Computed values

[r²SCAN+rVV10] LiBTe₂ (I-42d): crystallographic density D_x = 4.89 g/cm³, decomposition energy ΔE_d (compound minus competing phases) = 176 meV atom⁻¹, cohesive energy (E_coh) = 3.50 eV per atom
[r²SCAN+rVV10] Pb(PF₆)₂ (P-4m2): crystallographic density D_x = 3.93 g/cm³, decomposition energy ΔE_d (compound minus competing phases) = 30 meV atom⁻¹, cohesive energy (E_coh) = 4.18 eV per atom
[r²SCAN+rVV10] CrBr2 (P42/mnm): average volume per atom = 27 Å³/atom
[PBEsol, harmonic] BaHoNi₂O₅ (P4/mmm): lowest Γ-point optical phonon frequency (PBEsol, negative if imaginary) = 83 cm⁻¹, PBEsol maximum zone-center phonon frequency without the nonanalytic term = 528 cm⁻¹, lowest cell-doubling zone-boundary phonon frequency from PBEsol (imaginary frequencies given as negative) = 54 cm⁻¹, largest imaginary phonon frequency from PBEsol (shown as negative, 0 if none) = 0 cm⁻¹, maximum lattice vibrational frequency at the PBEsol level = 542 cm⁻¹, mean vibrational frequency calculated with the PBEsol functional = 292 cm⁻¹
[r²SCAN+D4] HoOCl (P4/nmm): average volume per atom = 16 Å³/atom [experiment: volume 16.68 Å³/atom (diffraction)]
[a learned potential, harmonic, on a structure that the potential relaxed and DFT didn't] KBaNb₂N₄ (P2₁/m): lowest Γ-point optical phonon frequency from a machine-learned potential (negative if imaginary) = 75 cm⁻¹, ML-potential frequency of the top Gamma-point phonon excluding the LO shift = 873 cm⁻¹, lowest cell-doubling zone-boundary phonon frequency (MLIP, imaginary modes shown as negative) = 36 cm⁻¹, frequency of the most unstable phonon mode with a machine-learned interatomic potential (negative, or 0 if all modes are stable) = -69 cm⁻¹, highest phonon wavenumber calculated with a machine-learning force field = 873 cm⁻¹
[DFT-r2SCAN] TlAu(CN)₄ (I4₁/a): computed direct band gap = 4.28 eV
[r²SCAN, from the Fermi surface] FeRh₃ (Cmmm): average plasma frequency = 6.00 eV